Formula & Symmetry & System & Method & Remark & Result & lab value \\
\hline
ordered Sc0.5Ga0.5N & No. 8 & - & MS1 & - & formation energy -1.03 eV/atom & - \\
Sc4Pt4Bi3Sb & P-43m & - & r2SCANh & doubtful: it includes the strain energy of another functional's geometry & energy of mixing from ScPtSb and ScPtBi in the F-43m structure 2.149 meV/atom & - \\
Si & C2/m & at 1 GPa & ωB97X & - & computed smallest direct gap 5.824 eV & Si (Fd-3m) at ambient pressure: smallest direct gap = 3.29 eV (single crystal, 300 K, low-field Schottky-barrier electroreflectance) \\
TiPt4Al3 & No. 123 & - & PET-OMat-S (machine-learned potential) & without LO-TO splitting & highest zone-center phonon 365 cm-1 & - \\
IrAgCu2 & P4/mmm & at 5 GPa & GGA-PBEsol & - & density of states within about 0.2 eV of the Fermi level 0.895 states/eV per atom; mean Fermi velocity 3.517 10⁵ m/s & - \\
TiNbRu3Ag & Amm2 & - & r²SCAN & - & lowest optical phonon at the zone centre (negative if imaginary) 68.68 cm⁻¹ & - \\
ReCrB2 & No. 38 & - & LDA & - & volume 8.9 Å³/atom & - \\
ZrTiRh & No. 129 & - & BLYP & - & volume 18.2 Å³/atom & - \\
ordered Ba0.5Sr1.5MgAs2 & No. 8 & - & GGA-PBEsol & - & computed band gap 1.04 eV & - \\
wurtsalt ZnZrN2 & No. 156 & at 10 gigapascals & PET-MAD-S 1.6+D3(BJ) (machine-learned potential) & - & volume 11.6 Å³/atom & - \\
LiNbO3-type zinc metagermanate & No. 161 & - & N12 & - & computed smallest direct gap 2.084 eV & - \\
Na2RhO2F & No. 164 & - & GGA-PBEsol & - & static dielectric constant 8.2 & - \\
VInF3 & No. 221 & - & PBEsol+DMFT & - & largest lasting moment of a d shell in the paramagnet 2.953 μB; largest instantaneous moment of a d shell 2.991 μB & - \\
Ni2CuIn3 & No. 164 & - & GGA-PBEsol & - & formation energy -0.06 eV/atom & - \\
C15 YIr2 & No. 227 & - & GGA-PBEsol & - & density of states within about 0.2 eV of the Fermi level 0.667 states/eV per atom & - \\
Zr4TiHfN6 & P3m1 & - & SevenNet-0 (machine-learned potential) & without LO-TO splitting & highest zone-center phonon 538 cm-1 & - \\